Sr₂STe (space group P4/mmm), constrained to the Ba₂STe lattice
functional: vdW-DF-C09
remark: without LO-TO splitting
top optical phonon: 141 cm-1

Cu4MnSe4 (space group I-42m), at 16 GPa
functional: DFT (r2SCAN)
density of states within about 0.2 eV of the Fermi level: 0.364 states/eV per atom
spin polarisation near the Fermi level: 46.73 %
largest spin moment on one atom: 3.625 μB

Hg₃BeS₄ (space group P4̄3m)
functional: DFT (r2SCAN)
hole mass (harmonic mean over directions): 0.883 m_e
highest zone-centre vibration of the computed cell: 461.0 cm⁻¹
energy of mixing from BeS and HgS in the F-43m structure: 43.47 meV/atom

ZnAg₂Sr (space group R3̄m)
functional: MACE-MPA-0 (machine-learned potential)
remark: without LO-TO splitting
top optical phonon: 141 cm-1

TaW2MoP4 (space group P-6m2)
functional: PET-OMat-S (machine-learned potential)
elastic constant C44: 179.4 GPa
Poisson's ratio (Hill average): 0.232
longitudinal speed of sound in a polycrystal: 6.138 km/s
transverse speed of sound in a polycrystal: 3.624 km/s
elastic Debye temperature: 485.9 K

Y2CrN (space group C2/m)
functional: DFT (PBEsol)
volume: 18.7 Å³/atom

ZrTiMn4 (space group F-43m)
functional: mBEEF
remark: doubtful
volume: 13.8 Å³/atom

TlKRb₂I₄ (space group P2/m)
functional: DFT (PBEsol)
calculated smallest direct gap: 3.361 eV

Ti₂LaSi₄ (space group I4/mmm)
functional: DFT (r2SCAN)
energy of formation: -0.51 eV/atom

Ag₃SiF₇ (space group Cm)
functional: DFT (LDA)
remark: doubtful
hole mass (harmonic mean over directions): 2.919 m_e

Al₃MgBa (space group I4̄m2)
functional: MS-PBEl
energy of formation: -0.21 eV/atom

PdRh₃ (space group I4/mmm)
functional: BEEF-vdW
volume: 14.6 Å³/atom

PtHfS₃Te (space group P3m1)
functional: rVV10
shear modulus (Hill average): 22.73 GPa
Young's modulus (Hill average): 57.20 GPa
elastic constant C11: 124.0 GPa
elastic constant C12: 31.92 GPa
elastic constant C13: 17.60 GPa

PdRuV₆ (space group Pm3̄)
functional: DFT (LDA)
energy of formation: -0.23 eV/atom

InGaPSb (space group R3m)
functional: DFT (PBEsol)
energy of formation: -0.10 eV/atom

Sc₂O₂S (scandium oxysulfide) (space group P3̄m1), (0001)-plane biaxial strain: +1.5%
functional: DFT (PBEsol)
volume: 13.5 Å³/atom
measured: unstrained Sc2O2S (P63/mmc): volume 13.43 Å³/atom (diffraction)